Cu3PS4 (Pmn21): theory against experiment

### Highest zone-center phonon (calculated without LO-TO splitting)
| source | value | notes |
|---|---|---|
| GGA-PBEsol | 490.8 cm⁻¹ | calculated |
| r²SCAN | 497 cm⁻¹ | calculated |
| r2SCAN+D3(BJ) | 508.5 cm⁻¹ | calculated |
| lab | 539 cm⁻¹ | 298 K, A' mode, IR and Raman |

### Volume
| source | value | notes |
|---|---|---|
| GGA-PBE | 17.61 Å³/atom | calculated |
| PET-OMat-S (machine-learned potential) | 17.47 Å³/atom | calculated |
| HSEsol | 16.93 Å³/atom | calculated |
| PBE0 | 17.57 Å³/atom | calculated |
| GGA-PBEsol | 16.73 Å³/atom | calculated |
| B3LYP | 18.58 Å³/atom | calculated |
| r2SCANh | 17.21 Å³/atom | calculated |
| HSE | 17.6 Å³/atom | calculated |
| r2SCAN+D3 | 16.82 Å³/atom | calculated |
| LAK | 18.07 Å³/atom | calculated |
| r²SCAN | 17.14 Å³/atom | calculated |
| DFT-LDA | 16.23 Å³/atom | calculated |
| RPBE | 18.28 Å³/atom | calculated |
| revPBE+D3 | 16.49 Å³/atom | calculated |
| lab | 17.52 Å³/atom | diffraction |